Simulation summary

Formula & Space group & System & Method & Remark & Result & lab value \\
\hline
Lu2Si2O7 & C2/m & - & HSE06 & - & atomic volume 12.6 Å³ per atom & volume 12.51 Å³/atom (293 K, diffraction) \\
Cu$_{2}$AuGaSe$_{4}$ & I$\bar{4}$2m, #121 & (100)-plane biaxial strain: +2%, cell clamped out of plane & PBEsol & doubtful: the average over energy may be far from the value at the Fermi level itself, and can even change the other way & electronic DOS in a window of about ±0.2 eV centered on the Fermi energy 0.632 states/eV per atom & - \\
Cs2MnF6 & P-3m1 & -1% biaxial strain in the (0001) plane & PET-OMat-S (machine-learned potential) & - & energy difference ΔE with respect to the unstrained lattice 0.587 meV atom⁻¹; mean in-plane stress σ$_{∥}$ (positive = tensile) -0.486 GPa & - \\
ZrTa$_{3}$Pt$_{2}$Ge$_{4}$ & Cm, #8 & uniaxial strain ε = -1% along [001] & r2SCAN & - & atomic volume 16.8 Å³ per atom & - \\